PtPdCaGe2 in I-4m2, neutral missing Ge atom, relative to the pure elements, supercell of 25 atoms; HSE06 (remark: doubtful: it includes the strain energy of another functional's geometry); formation enthalpy: 1.4 eV
NiRu3Mo2 in P3m1; PET-OMat-S (machine-learned potential); wavenumber of the lowest-lying optical phonon at the Brillouin zone centre (negative if imaginary): 65.89 1/cm
Cu3Si in Pmmn, Ag substituting for Cu (site 1 of 2), 1 in 24; PET-OMat-S (machine-learned potential); substitution energy E_sub: 0.7 eV
GaAu2BaSi in Cmme; HSE12s; near-Fermi-level density of states (DOS, window half-width ≈ 0.4 eV): 0.429 states/eV per atom
(100) Ru3Cr surface in Imm2, slab thickness = 8.0 Å; HSE06 (remark: doubtful: it includes the strain energy of another functional's geometry); γ_surf: 3.1 J/m^2
Zn2Mg2BaGe2 in R-3m, Ga substituting for Ge, 1-in-8 replacement; PBEsol (remark: doubtful); near-Fermi-level density of states (DOS, window half-width ≈ 0.4 eV): 0.296 states/eV per atom
SiC in P42/mnm; r²SCAN; bulk modulus B: 213 GPa; vs experiment: SiC (zinc blende (3C, beta), F-43m): bulk modulus 225 GPa (quoted earlier experiment)
GaV3N in Cmcm; r²SCAN; average volume per atom: 12 Å³ per atom
VK2Br6 in C2/m; MACE-MPA-0 (machine-learned potential); average volume per atom: 34 Å³ per atom
MnUBa2O6 in Fm-3m; PBEsol; unit cell dimension a: 8.357 angstrom; vs experiment: a = 8.52 Å ((NH4)3FeF6 type)
HgZn5Se6 in P1, neutral Hg-on-Zn antisite (site 1 of 5), 24-atom cell, from the pure elements; r²SCAN; formation enthalpy: 1.3 eV
AuRbF6 in R-3, neutral missing F atom, 24-atom simulation cell; HSE06; theoretical widest DOS gap near the Fermi level EF: 3.093 eV; theoretical E_LUMO − E_HOMO: 3.093 eV; net μ_spin per cell: 1 μ_B; largest local spin magnetic moment μ_spin: 0.463 μ_B
(010) Ni4PtFe2 surface in Cm, slab thickness = 5.1 Å; EAM (force field); γ_surf: 2.3 J/m^2
vacancy-ordered double perovskite rubidium hexabromopalladate(IV) in Fm-3m, (110) surface, slab thickness = 7.3 Å; HSE06; theoretical direct band gap: 2.009 eV
Ti2HfO, film, in (100) orientation,, thickness t ≈ 9 Å (ordered-cell indices), Ge substitution at the outermost Ti sites; PBEsol+DMFT; maximum dynamically screened moment of a d shell in the paramagnetic state: 0.141 μ_B; largest unscreened (instantaneous) d-shell local moment: 1.586 μ_B; mass enhancement m*/m: 1.090
(100) SrAs surface in Immm, slab thickness = 11.4 Å; HISS; ionization potential: 3.3 eV